{"compound": "WTe2", "system": "sheet, +1% biaxial strain in its plane", "method": "DFT (PBE)", "lowest zone-centre optic mode frequency (negative when imaginary) [cm^-1]": 119.7}
{"compound": "Cd2SSe", "space_group": "P3m1", "system": "+1% biaxial strain in the (0001) plane, other dimensions held", "method": "PET-OMat-S+D3(BJ) (machine-learned potential)", "strain energy E_s [meV/atom]": 2.004, "mean biaxial stress (tension positive) [GPa]": 1.167}
{"compound": "ordered AsSeBr0.25Cl0.25I0.5", "system": "two-dimensional structure, +2.25% uniaxial strain along the shortest lattice vector, other dimensions fixed", "method": "DFT (PBE)", "remark": "doubtful: the k-points may have missed a band edge, or a crossing of bands", "effective mass of electrons [m₀]": 0.38}
{"compound": "Ta2VN3", "space_group": "R32", "method": "SevenNet-l3i5 (machine-learned potential)", "remark": "without LO-TO splitting", "ω_max(Γ) [cm^-1]": 472}
{"compound": "Sr2PbSnF8", "space_group": "P4mm", "method": "HSE06@PBE", "theoretical band-gap energy [eV]": 4.4}
{"compound": "wurtzite BN", "system": "[0001] axis strained uniaxially by +1%", "method": "DFT (PBEsol)", "remark": "without LO-TO splitting", "ω_max(Γ) [cm^-1]": 1109, "experiment": "unstrained BN (hexagonal, AA' stacking, P63/mmc): highest zone-centre phonon = 1367 cm⁻¹ (infrared spectroscopy)"}
{"compound": "ordered Hf0.5Zr0.5N", "space_group": "C2/m", "system": "[001] axis strained uniaxially by +3%", "method": "PET-MAD-S 1.6 (machine-learned potential)", "mean atomic volume [Å³/atom]": 12}
{"compound": "CuInTe2", "space_group": "C2/m", "method": "PET-MAD-S 1.6 (machine-learned potential)", "formation enthalpy [eV/atom]": -0.2, "experiment": "CuInTe2 (I-42d): formation enthalpy = -107.1 kJ/mol"}
{"compound": "AuCuO2", "space_group": "R-3m", "method": "DFT (PBE)", "electronic density of states near the Fermi level (within about 0.2 eV) [states/eV per atom]": 0.501, "mean magnitude of the group velocity on the Fermi surface [10⁵ m/s]": 3.232}
{"compound": "ordered TiGe0.5Si1.5", "space_group": "P2/c", "system": "(001)-plane biaxial strain: +2%", "method": "PET-OMat-S (machine-learned potential)", "strain energy E_s [meV/atom]": 9.011, "mean biaxial stress (tension positive) [GPa]": 4.735}
{"compound": "rock-salt YN", "space_group": "Fm-3m", "system": "+1.6% biaxial strain in (001), no Poisson relaxation", "method": "PBE0", "theoretical band-gap energy [eV]": 1.8, "experiment": "unstrained YN (Fm-3m): band gap = 1.5 eV"}
{"compound": "ordered Sc0.6In0.4N", "space_group": "I4/mmm", "method": "PW91", "effective mass of electrons [m₀]": 0.26}